4H-PbI2 (P63mc): calculated and measured properties

### Lattice constant c
| source | value | notes |
|---|---|---|
| rev-vdW-DF2 | 14.11 Å | calculated |
| PBE+D3(BJ) | 14.01 Å | calculated |
| r²SCAN+D3(BJ) | 14.2 Å | calculated |
| rVV10 | 13.98 Å | calculated |
| expt. | 13.96 Å | 4H |
| expt. | 13.958 Å | Cd(OH)Cl type (C27) |

### Volume
| source | value | notes |
|---|---|---|
| HSE06+D3 | 40.33 Å³/atom | calculated |
| optB86b-vdW | 42.27 Å³/atom | calculated |
| rVV10 | 42.81 Å³/atom | calculated |
| PET-MAD-S 1.6+D3(BJ) (machine-learned potential) | 42.65 Å³/atom | calculated |
| r²SCAN+rVV10 | 42.43 Å³/atom | calculated |
| PBE+D3(BJ) | 41.9 Å³/atom | calculated |
| r²SCAN+D3(BJ) | 43.02 Å³/atom | calculated |
| rev-vdW-DF2 | 42.48 Å³/atom | calculated |
| PET-OMAD-S+D3(BJ) (machine-learned potential) | 37.78 Å³/atom | calculated |
| LDA | 39.13 Å³/atom | calculated |
| expt. | 41.84 Å³/atom | diffraction |

### Lattice constant a
| source | value | notes |
|---|---|---|
| rVV10 | 4.606 Å | calculated |
| PBE+D3(BJ) | 4.555 Å | calculated |
| r²SCAN+D3(BJ) | 4.581 Å | calculated |
| rev-vdW-DF2 | 4.567 Å | calculated |
| expt. | 4.557 Å | diffraction |
| expt. | 4.56 Å | 4H |